{"formula": "CoNiGe4", "sg": "#166", "xc": "PET-OMat-S (machine-learned potential)", "G_VRH [GPa]": 33.07, "polycrystalline Young's modulus (Hill) [GPa]": 91.08, "elastic modulus C11 [GPa]": 165.5, "elastic modulus C12 [GPa]": 101.8, "elastic modulus C13 [GPa]": 103.1, "elastic modulus C33 [GPa]": 162.1}
{"formula": "NbWTi2O8", "sg": "#10", "xc": "TPSS", "remark": "doubtful: it includes the strain energy of another functional's geometry", "formation energy [eV per atom]": -2.60}
{"formula": "VSeTe", "sg": "#164", "xc": "PBE", "highest spin magnetic moment among all atomic sites [μB]": 1.141}
{"formula": "Li2NiW2O8", "sg": "#2", "case": "+1% biaxial strain in the (010) plane", "xc": "PBE", "volume [Å³/atom]": 10.7, "lab value": "unstrained Li2NiW2O8 (P-1): volume 10.34 Å³/atom (diffraction)"}
{"formula": "ordered W0.5Mo0.5N", "sg": "#164", "case": "-1% biaxial strain in the (10-10) plane", "xc": "MACE-MPA-0 (machine-learned potential)", "volume [Å³/atom]": 9.8}
{"formula": "AlF3", "sg": "#221", "xc": "vdW-DF-cx", "conduction-band effective mass [m_0]": 0.56}
{"formula": "Cs2Na2Sb2O5", "sg": "Cm", "case": "+2% biaxial strain in the (010) plane, other dimensions held", "xc": "PBE", "strain energy [meV atom⁻¹]": 1.708, "average in-plane normal stress (+ tensile, − compressive) [GPa]": 0.637}
{"formula": "Fe2PtPdNi8", "sg": "#6", "xc": "EAM (force field)", "lowest optical-branch frequency at the BZ center (negative for an imaginary mode) [cm-1]": 65.99}